{"formula": "TiTa3Si2", "sg": "Fmm2", "xc": "r2SCAN", "energy of formation [eV/atom]": -0.65}
{"formula": "HeNb₄Co₆Si₂", "sg": "Amm2", "case": "NSP calculation", "xc": "r2SCAN", "energy of formation [eV/atom]": -0.03}
{"formula": "LaNi₂ZnAl₄", "sg": "Immm", "xc": "r2SCAN", "energy of formation [eV/atom]": -0.57}
{"formula": "LiTc₃As₂", "sg": "C2/m", "xc": "r2SCAN", "energy of formation [eV/atom]": -0.34}
{"formula": "Ag4MnIr3(SO4)8", "sg": "P-1", "xc": "r2SCANh", "energy of formation [eV/atom]": -1.20}
{"formula": "TlV4O10", "sg": "C2/m", "xc": "r2SCAN", "energy of formation [eV/atom]": -2.40}
{"formula": "Ca2Ni9Ga", "sg": "Cmmm", "xc": "r2SCAN", "energy of formation [eV/atom]": -0.17}
{"formula": "Ba₃FeN₃", "sg": "P6₃/m", "xc": "r2SCAN", "energy of formation [eV/atom]": -0.74}
{"formula": "GaZr3N2", "sg": "P63/mmc", "xc": "r2SCANh", "energy of formation [eV/atom]": -1.49}
{"formula": "thortveitite-type Sc2Ge2O7", "sg": "C2/m", "xc": "r2SCAN+rVV10", "energy of formation [eV/atom]": -2.81}
{"formula": "AcTiO₃", "sg": "Pm3̄m", "xc": "r2SCAN+rVV10", "energy of formation [eV/atom]": -3.58}
{"formula": "Ti₆VIr₅", "sg": "Cmmm", "xc": "r2SCAN", "energy of formation [eV/atom]": -0.86}
{"formula": "RbScS₂", "sg": "R3̄m", "xc": "r2SCAN", "energy of formation [eV/atom]": -1.99}
{"formula": "BaGaSi", "sg": "P6̄m2", "xc": "r2SCAN", "energy of formation [eV/atom]": -0.56}
{"formula": "Ca₁₅CdAl₂₄O₅₂", "sg": "R3m", "xc": "r2SCAN", "energy of formation [eV/atom]": -3.24}
{"formula": "HfTi₄N₄", "sg": "C2/m", "xc": "r2SCAN", "energy of formation [eV/atom]": -1.77}
{"formula": "CdAl₄P₄Se", "sg": "R3m", "xc": "r2SCAN+rVV10", "energy of formation [eV/atom]": -0.70}
{"formula": "Ti₈O₉", "sg": "C2/m", "xc": "r2SCAN", "energy of formation [eV/atom]": -2.76}
{"formula": "PbSe3", "sg": "P21/m", "case": "no spin", "xc": "rev-vdW-DF2", "energy of formation [eV/atom]": -0.18}
{"formula": "Ti₈N₅", "sg": "P4̄m2", "xc": "r2SCAN+rVV10", "energy of formation [eV/atom]": -1.64}
{"formula": "ordered ZnTe₀.₅Se₀.₅", "sg": "R3m", "xc": "r2SCAN+rVV10", "energy of formation [eV/atom]": -0.65}
{"formula": "Na3WN3", "sg": "Cc", "xc": "r2SCAN+rVV10", "energy of formation [eV/atom]": -0.62, "lab value": "formation enthalpy = -358.7 kJ/mol, or -0.5311 eV/atom (high-temperature calorimetry)"}
{"formula": "Cu6Ge", "sg": "R-3", "xc": "r2SCAN", "energy of formation [eV/atom]": 0.01}
{"formula": "RbGe₃As₃", "sg": "Pnma", "xc": "r2SCAN", "energy of formation [eV/atom]": -0.26}